According to LDA, the (010) surface of K2PdS2 (space group Cmc21) (5.7 Å film) (remark: doubtful: it includes the strain energy of another functional's geometry) has a specific surface energy of 0.43 J/m2.
At the r²SCAN level, Cl substituting for S (site 2 of 2) in Sc6Se2S3 (space group C2/m) (1 in 9) shows an energy of substitution of 1.86 eV.
At the LDA level, In3SeF7 (space group P3m1) shows a computed minimum direct band gap of 2.585 eV.
According to r²SCAN, Hf5Te8 (space group C2/m) has an average bond length from Te to its 3 closest atoms of 2.886 Å.
According to GGA-PBEsol, AgRh5Co6Al4 (space group Cm) has a DOS near EF (about ±0.4 eV) of 0.805 states/eV per atom, a spin polarization near EF of -42.57 % and a largest single-site spin moment (m_max) of 1.833 Bohr magnetons.
At the HSE level, the (100) surface of Ba2SnBi2 (space group P4/mbm) (16.8 Å film) shows an electron work function of 3.04 eV.
According to r2SCAN+SOC, the (110) surface plane of Ag2CuIn4 (space group C2/m) (8.1 Å film) has an electron work function of 4.08 eV.
At the DD-r2SCANH level, Co on the Ta site in M'-gadolinium tantalate (1 in 4) (remark: doubtful) shows a computed largest gap near EF of 2.576 eV.
At the PET-OMat-S (machine-learned potential) level, the (010) surface plane of PdNi2Ge2 (space group Pm) (5.5 Å film) shows a specific surface energy of 1.29 J/m2.
At the HSE level, a neutral As vacancy (site 5 of 5) in In5GaAs5Sb (space group Cm) (36-atom cell, from the pure elements) (remark: doubtful: it includes the strain energy of another functional's geometry) shows a defect formation enthalpy ΔHf of 3.06 eV.
According to r2SCAN+D3(BJ)-ATM, the (010) surface plane of Sr2ZnNBi (space group P21/m) (6.3 Å film) has a computed VBM–CBM gap of 0.83 eV.
At the GGA-PBEsol level, the (100) surface plane of Bi2SSe2 (space group Pnma) (11.5 Å film) shows a computed minimum direct band gap of 1.079 eV.
At the GGA-PBEsol level, the (11-20) surface of SrAuP (space group P-6m2) (10.6 Å film) shows a specific surface energy of 0.92 J/m2.
At the r2SCAN+D3(BJ) level, α-HGaO2 (remark: doubtful: it includes the strain energy of another functional's geometry) shows a formation energy per atom of -1.76 eV per atom. In the lab, it shows a formation enthalpy of -705.1 kJ/mol (powder, from solubility measurements and heat-capacity entropy).
According to HSE12s, the (10-11) surface of Mg6PtAg2 (space group P-3m1) (14.7 Å film) has a DOS near EF (about ±0.2 eV) of 0.355 states/eV per atom.
At the HSE level, CuSb (space group P21/m) shows a computed VBM–CBM gap of 0.00 eV.